Q: What does r2SCAN+D3(BJ) give for ZrNb2TaS8 [P3m1, #156]?
A: The calculated band gap is 0.00 eV.

Q: What does HISS+SOC give for MgCu2SiSe4 [Pmn2_1, #31] (+2.4% axial strain along [010] at fixed cross-section)?
A: The calculated band gap is 2.48 eV.

Task: estimate the r2SCAN meta-GGA result for Ba2Sb2S5 [P21/c].
Answer: calculated band gap 1.66 eV

Experimentally, SnS2 (4-layer polytype, P63mc) at ambient pressure has a band gap of 2.22 eV (optical absorption).
Q: What does DD-RSH-CAM give for 4H-tin disulfide (under an applied pressure of 2 GPa)?
A: The calculated band gap is 2.11 eV.

Task: estimate the HSE06 hybrid DFT result for Na2AgCuSe2 [P-6m2, #187].
Answer: calculated band gap 0.64 eV

Task: estimate the HSE06 hybrid DFT result for Li3AsSe3S [Cm, #8].
Answer: calculated band gap 2.56 eV

Task: estimate the DD-r2SCANH result for InNbO4 [P2/c].
Answer: calculated band gap 5.38 eV

Task: estimate the HSE06 hybrid DFT result for Ni2PdSn [Cmcm].
Answer: calculated band gap 0.00 eV

Q: What does HSE06 hybrid DFT give for AgY2ScC [P4/mmm]?
A: The calculated band gap is 0.00 eV.

Task: estimate the HSE06 hybrid DFT result for BeCd2Se3 [Cc, #9].
Answer: calculated band gap 2.26 eV

Task: estimate the CAM-B3LYP result for Ga3Al2BAs6 [P3m1, #156] ((0001) plane strained biaxially by -0.8%).
Answer: calculated band gap 3.42 eV

Task: estimate the GLLB-SC result for Ca2SnGeSe4 [P2/m, #10].
Answer: calculated band gap 1.80 eV

Q: What does SCAN give for Al2BiSbTe4 [P2/m, #10] (under an applied pressure of 2 GPa)?
A: The calculated band gap is 0.00 eV.

Task: estimate the WC result for ordered Ba0.5Sr0.5 [P6_3/mmc, #194].
Answer: calculated band gap 0.00 eV

Task: estimate the HISS result for Cd2Sn3O8 [C2/m, #12].
Answer: calculated band gap 4.06 eV

Q: What does HSE06 hybrid DFT give for Li2Ba2BiAs [P-6m2]?
A: The calculated band gap is 1.18 eV.

Task: estimate the HSE06 hybrid DFT result for Gd3Pd5RhIn3 [Imm2, #44].
Answer: calculated band gap 0.00 eV

Q: What does HSE06 hybrid DFT give for Mo4Ni3 [P6/mmm]?
A: The calculated band gap is 0.00 eV.

Q: What does r2SCAN+D4+SOC give for Ca3NSb [P6_3/mmc, #194]?
A: The calculated band gap is 0.95 eV.

Task: estimate the WC result for ScMoN3 [Ama2, #40].
Answer: calculated band gap 0.68 eV

Q: What does HSE06 hybrid DFT give for Zn2InN [P6_3/mmc, #194] (lattice fixed to that of Mg2InN)?
A: The calculated band gap is 0.00 eV.

Task: estimate the optB88-vdW result for diindium pentatelluride [I4/m, #87] ((001) plane strained biaxially by -4.5%).
Answer: calculated band gap 0.65 eV

Q: What does HSE06 hybrid DFT give for BaSrCdAs2 [Cmc21] (-1% biaxial strain in the (001) plane)?
A: The calculated band gap is 1.21 eV.

Q: What does HSE12s give for Ir5Pt [P4/mmm, #123]?
A: The calculated band gap is 0.00 eV.